Simulation summary

K₂SeI₄ in I4/mmm, shear strain of +3.38% between the [001] and [110] directions | DD-r²SCANH | computed smallest direct gap: 3.218 eV
SrZn₂O₃ in Immm | DD-RSH-CAM | computed smallest direct gap: 5.129 eV
B₂Al₃As₅ in I4̄m2 | HSE06 | computed smallest direct gap: 1.248 eV
BeHgMg₂S₄ in R3m | B3LYP | computed smallest direct gap: 2.555 eV | Hill-averaged shear modulus G_H: 19.63 GPa | Young's modulus E in the Hill approximation: 53.02 GPa | elastic constant C11: 78.67 GPa | elastic constant C12: 47.70 GPa | elastic constant C13: 39.67 GPa
orthorhombic cadmium orthostannate, ε_biax = +1.2% in the (100) plane | evGW@r²SCAN | computed smallest direct gap: 1.933 eV
InBN2 in P-4m2, at 4.5 GPa | MS2 | computed smallest direct gap: 1.000 eV
scheelite-type CaMoO4 in I41/a, -2% biaxial strain in the (001) plane | RS-DDH | computed smallest direct gap: 5.777 eV [measured: unstrained CaMoO4 (I41/a): band gap = 3.87 eV (powder, optical band gap)]
2H-silver aluminum oxide, shear strain of +1.12% between the [112̄0] and [0001] directions | OFR2 | computed smallest direct gap: 2.689 eV